Simulation summary

Experimentally, TeO2 (alpha-TeO2 (paratellurite), P41212) has a smallest direct gap of 3.79 eV (powder, diffuse reflectance spectroscopy). HSE06+D3 predicts that tellurium dioxide (TeO2) in C2/c has a calculated smallest direct gap of 4.722 eV and a hole mass (harmonic mean over directions) of 1.032 m_e.

In experiments on RbF (Fm-3m), the electronic permittivity is 1.9 (NaCl type, infrared reflectivity oscillator fit) and the refractive index is 1.388 (at 2000 nm). PBEsol gives rock salt rubidium fluoride in Fm-3m a mean electronic relative permittivity of 2.144, a long-wavelength refractive index (mean over directions) of 1.464 and a birefringence (extraordinary less ordinary index) of 0.000.

r²SCAN+rVV10 predicts that MnCo2B4 in Immm has an energy of formation of -0.30 eV/atom.

PET-OMAD-S+D3(BJ) (machine-learned potential) gives tetraphosphorus nonasulfide (P4S9) in P21/c (uniaxial strain ∥ [100]: +2%, transverse dimensions constant) an energy relative to the unstrained cell of 0.770 meV/atom and a uniaxial stress, positive in tension of 0.529 GPa.

PBEsol gives Ba6Zn2HgIn3 in Immm a volume of 34.7 Å³/atom.

HSE12s gives Fe1 Pd1 Sb1 in P4/nmm a density of states within about 0.2 eV of the Fermi level of 0.317 states/eV per atom, a spin polarisation near the Fermi level of -12.34 % and a largest spin moment on one atom of 3.468 μB.

LDA gives titanium orthosilicate (TiSiO4) in Cmmm a hole mass (harmonic mean over directions) of 1.750 m_e, a shear modulus (Hill average) of 153.9 GPa, a Young's modulus (Hill average) of 389.4 GPa, a Poisson's ratio (Hill average) of 0.265 and a longitudinal speed of sound in a polycrystal of 10.54 km/s.

CHGNet 0.3.0 (machine-learned potential) predicts that Cd2 Ge3 O8 in C2/m (+1.2% axial strain in the [100] direction) has a volume of 12.0 Å³/atom.